- ZrTiSi4 [Amm2], -1.2% biaxial strain in the (001) plane: SevenNet-0 (machine-learned potential) energy relative to the unstrained cell 3.129 meV/atom, mean in-plane stress, positive in tension -2.683 GPa
- trigonal Pt2Si3C3Sn2 [P3m1], +2.4% (11-20) biaxial strain, out-of-plane dimension fixed: rVV10 (remark: doubtful) energy relative to the unstrained cell 17.71 meV/atom
- monoclinic Cu4ClI3 [Cm], at a pressure of 2 GPa: GGA-PBEsol hole mass (harmonic mean over directions) 0.463 m_e
- orthorhombic FeIrNi2 [Pmm2]: r²SCAN density of states within about 0.2 eV of the Fermi level 0.678 states/eV per atom, spin polarisation near the Fermi level -2.94 %, largest spin moment on one atom 3.236 μB
- cubic Li (lithium metal) [Im-3m]: optB88-vdW density of states within about 0.2 eV of the Fermi level 0.463 states/eV per atom, mean Fermi velocity 8.693 10⁵ m/s, shear modulus (Hill average) 5.18 GPa, Young's modulus (Hill average) 13.82 GPa, elastic constant C11 15.59 GPa, elastic constant C12 12.96 GPa [observed: shear modulus 4.24 GPa, Young's modulus 10.7 GPa (298 K, Hill average of elastic constants measured by nanoindentation), C11 13.5 GPa (bcc, 298 K), C12 11 GPa (A2, single crystal, 298 K, adiabatic)]
- rutile magnesium fluoride [P42/mnm], -3.6% (001) biaxial strain, out-of-plane dimension fixed: GGA-PBEsol calculated smallest direct gap 7.343 eV [observed: unstrained MgF2 (P42/mnm): band gap 12.2 eV]
- rhombohedral Hg5SeTe4 [R3m]: MACE-MPA-0 (machine-learned potential) shear modulus (Hill average) 14.18 GPa, Young's modulus (Hill average) 37.78 GPa, elastic constant C11 61.11 GPa, elastic constant C12 28.08 GPa, elastic constant C13 23.31 GPa, elastic constant C33 65.90 GPa
- ZnIn2S4 (ZIS), free-standing 2D crystal: r²SCAN (remark: doubtful) ionization potential 4.15 eV
- rhombohedral TiPd [R-3m]: GGA-PBE energy of formation -0.36 eV per atom
- Sb2Te2S [R3m]: rev-vdW-DF2 bulk modulus 44 GPa
- monoclinic Ga3AlO6 [Cm], [010] axis strained uniaxially by -1.2%: PET-OMAD-S (machine-learned potential) volume 10.3 Å³ per atom
- BiSbS3, sheet, on the lattice of BiSbSe3: HSE calculated smallest direct gap 1.673 eV
- Sb4S3SeTe2, free-standing 2D crystal: HSE06@PBE calculated band gap 1.10 eV
- monoclinic Mn5S8 [C2/m]: GGA-PBEsol energy of formation -0.66 eV per atom
- monoclinic Al5BP6 [Cm]: GGA-PBEsol bulk modulus 95 GPa
- hexagonal ScTaGeO [P-6m2]: WC (remark: doubtful: it includes the strain energy of another functional's geometry) energy of formation -1.17 eV per atom
- trigonal ScGe2SbTe5 [P3m1], +3% (0001) biaxial strain, out-of-plane dimension fixed: rev-vdW-DF2 energy relative to the unstrained cell 15.79 meV/atom, mean in-plane stress, positive in tension 2.670 GPa
- hexagonal HfSeTe [P-6m2], -0.5% biaxial strain parallel to (0001): LDA energy relative to the unstrained cell 0.397 meV/atom, mean in-plane stress, positive in tension -0.567 GPa
- monoclinic NaAu7O4 [C2/m]: GGA-PBEsol hole mass (harmonic mean over directions) 0.341 m_e
- monoclinic Sc2In2AlGaN6 [Pm], -0.5% biaxial strain parallel to (010): PET-MAD-S 1.6 (machine-learned potential) volume 10.8 Å³ per atom
- Ta3Se2S4, sheet, on the lattice of Mo3Se2S4: GGA-PBEsol work function 5.61 eV
- orthorhombic ReAl6 [Cmcm]: GGA-PBE density of states within about 0.4 eV of the Fermi level 0.248 states/eV per atom
- hexagonal LaFeGa3 [P63/mmc]: GGA-PBE volume 19.2 Å³ per atom
- tetragonal BaClBr [P4/nmm]: vdW-DF-cx volume 30.5 Å³ per atom